With PBEsol, we obtain for Bi1 O4 Y1 (#141) an electron effective mass of 0.22 mₑ. Calculations on Ir2 Ti1 (#62) with HSEsol yield a calculated electronic band gap of 0.00 eV. With revTPSS, we obtain for Y2 Zn17 (#166) ((0001)-plane biaxial strain: +2.4%) a density of states within about 0.4 eV of the Fermi energy of 0.259 states/eV per atom. With SevenNet-0 (machine-learned potential), we obtain for Al1 Fe2 Re1 (#216) a bulk modulus B0 of 200 GPa. With HSE06, we obtain for wurtzite ZnS (P63mc) (+1.2% shear strain between [1-100] and [11-20]) an average nearest-neighbor distance of 2.347 Å, a shortest Zn–X distance (X in the first shell) of 2.347 Å and a maximum distance from Zn to its first-shell neighbors of 2.354 Å. With MACE-MPA-0 (machine-learned potential), we obtain for Au1 Pd3 Sb6 Sn2 (#148) a lowest Γ-point phonon frequency excluding acoustic modes (imaginary reported as negative) of 45.90 1/cm. Calculations on ScWFe (Imma) with PBEsol yield a cell length a of 5.174 Å, a b of 5.204 Å, a calculated density of 10.12 g/cm^3 and an average nearest-neighbor distance of 2.638 Å. With LDA, we obtain for WCo3Al2 (P4/mmm) a cell volume per atom of 11.4 A^3/atom. Calculations on Hf8 Ni1 Pd1 (#123) with PBEsol yield a cell volume per atom of 19.5 A^3/atom. With PBEsol, we obtain for Ta3 Ti2 W3 (#71) a lowest Γ-point phonon frequency excluding acoustic modes (imaginary reported as negative) of 72.89 1/cm. Calculations on Sn2Ge5Te7 (R-3m) with HSE06 yield a calculated electronic band gap of 0.33 eV. Calculations on Ni3In4Sn (P4mm) (+2.25% uniaxial strain along [110]) with PBEsol yield a cell volume per atom of 17.9 A^3/atom. Calculations on Ba6MgCu (I4/mmm) with vdW-DF-cx (remark: doubtful: it includes the strain energy of another functional's geometry) yield a heat of formation of 0.05 eV/atom. Calculations on Te2 W1 (#187) with r2SCAN+rVV10 (remark: doubtful) yield an electron effective mass of 0.45 mₑ. Calculations on Nb2ZrS4Te2 (P-3m1) with LDA (remark: doubtful: it includes the strain energy of another functional's geometry) yield a heat of formation of -1.15 eV/atom. With PBEsol, we obtain for Au2 K1 P1 (#122) (remark: without LO-TO splitting) a maximum zone-center phonon frequency (no LO-TO splitting) of 470 1/cm. Calculations on Fe1 Ni1 Pd2 (#123) ((001)-plane biaxial strain: -1%) with PBEsol yield a density of states within about 0.2 eV of the Fermi energy of 0.843 states/eV per atom, a spin polarisation in the vicinity of the Fermi level of -62.50 %, a highest spin magnetic moment among all atomic sites of 3.128 Bohr magnetons, a magnetocrystalline anisotropy energy E_MCA (positive favors an easy axis) of -0.021 meV atom⁻¹, a MAE per unit volume (positive for easy-axis anisotropy) of -0.261 MJ/m³ and an orbital magnetic moment of the most magnetic element of 0.069 Bohr magnetons. Calculations on Ag1 Gd1 O1 Se1 (#129) ((001)-plane biaxial strain: +1.5%) with r2SCAN yield a highest spin magnetic moment among all atomic sites of 6.753 Bohr magnetons, an E(ε) − E(0) of 3.996 meV atom⁻¹ and an average of the two in-plane principal stresses (tension taken as positive) of 2.370 GPa. With PBEsol, we obtain for Bi1 Fr1 K1 Na1 (#164) a shear modulus (VRH average) of 6.63 GPa, an E_VRH of 16.40 GPa, a C11 of 24.34 GPa, a C12 of 8.03 GPa, a C13 of 6.79 GPa and a C33 of 10.40 GPa. Calculations on In2 Ir1 Sr1 (#63) with PBEsol yield an optical reflectance for 589 nm light of 49.45 %, an index of refraction at 589 nm of 2.687, an extinction coefficient κ (λ = 589 nm) of 2.769, an index of refraction at 193 nm of 1.234 and an extinction coefficient κ (λ = 193 nm) of 1.821. With r2SCAN, we obtain for MgCuP (P4/nmm) a cell length a of 3.827 Å, a c lattice constant of 6.130 Å, a calculated density of 4.395 g/cm^3 and an average nearest-neighbor distance of 2.486 Å. Calculations on SrBi2SnO6 (R3) (-2.4% biaxial strain in the (10-10) plane) with DD-r2SCANH (remark: doubtful: the cells may differ in a second way, such as a distortion that only some of them made, so their differences needn't come from the stated change) yield a calculated electronic band gap of 5.14 eV. Calculations on Ga5 Mn2 (#127) ((110)-plane biaxial strain: +1.2%) with MACE-MPA-0 (machine-learned potential) yield a cell volume per atom of 15.3 A^3/atom. In the lab, unstrained Ga5 Mn2 (P4/mbm) shows a volume of 15.19 Å³/atom (293 K, diffraction). Calculations on Al1 Ge1 Li1 O6 Si1 (#3) ((010)-plane biaxial strain: +1%) with LAK (remark: doubtful: the cell isn't fully relaxed) yield a reciprocal of the direction-averaged inverse hole effective mass of 2.488 mₑ, an E(ε) − E(0) of 0.996 meV atom⁻¹ and an average of the two in-plane principal stresses (tension taken as positive) of 1.143 GPa.